How well do first-principles methods describe K2FeC4O4 (Fddd)?

Volume: calculated: r²SCAN 16.65 Å³/atom | expt.: 16.80 Å³/atom (diffraction)